Computed values

trigonal Ba5Ta4O15 in P-3m1, trigonal; PBEsol; unit-cell edge length a: 5.765 Å; unit cell dimension c: 11.770 Å [experiment: a = 5.79, c = 11.802 Å (powder XRD)]